Computed values

BeSiBi2 (I-42d) by PET-OMAD-S (machine-learned potential) => V/N 26.7 Å3/atom
SrMg2PtCd (I4mm, no. 107) by PET-OMat-S (machine-learned potential) => bulk modulus B 41 GPa
TaGa (P21/m) by optPBE-vdW => density of states within about 0.4 eV of the Fermi energy 0.278 states/eV per atom
MgBeGeSiAs4 (I-4, no. 82), fixed MnBeGeSiAs4 cell by GGA-PBEsol => calculated E_g (direct) 1.081 eV
Ag4Au4SeS3 (Cm, no. 8) by HSE => crystallographic density D_x 7.612 g/cc, average nearest-neighbor distance 2.402 angstrom, lattice parameter along the a axis 9.035 angstrom, b lattice parameter 12.02 angstrom, length of lattice vector c 6.235 angstrom, interaxial angle β in the conventional cell 116.1 °
Pt2Au (Fmmm, no. 69) by OFR2 => density of states within about 0.4 eV of the Fermi energy 1.100 states/eV per atom
chalcopyrite CdSiSb2 by PET-OMAD-S (machine-learned potential) => bulk modulus B 49 GPa
SiGeO4 (P2221), 2 + 2 superlattice by HSE => calculated VBM–CBM gap 6.51 eV
Cu2TiAs2 (P-3m1), on the lattice of Cu2HfAs2 by r²SCAN => density of states within about 0.2 eV of the Fermi energy 0.275 states/eV per atom
ordered Ga0.8Al0.2Sb (Imm2, no. 44) by r²SCAN => V/N 29.0 Å3/atom
silicon carbide (Pnnm, no. 58), under an applied pressure of 3 GPa by r2SCAN50 => calculated VBM–CBM gap 3.53 eV; vs observed: SiC (hexagonal, P63mc) at ambient pressure: band gap 3.26 eV
Al2Se5 (C2/m, no. 12), [010] axis strained uniaxially by -3% by DFT-LDA => calculated E_g (direct) 1.572 eV
FeS (P4/nmm), +2% uniaxial strain along [100] by rVV10 => V/N 16.4 Å3/atom; vs observed: unstrained FeS (P4/nmm): volume 17.03 Å³/atom (298 K, diffraction)
ZrNiGe (P-62m, no. 189) by MACE-MPA-0 (machine-learned potential) => E_f -0.74 eV atom⁻¹
InGa4N2As3 (R3m, no. 160) by GGA-PBEsol => V/N 18.8 Å3/atom
AuInPd2 (P4/mmm, no. 123) by r²SCAN => c-axis resistivity–mean free path product 19.16 10⁻¹⁶ Ω m²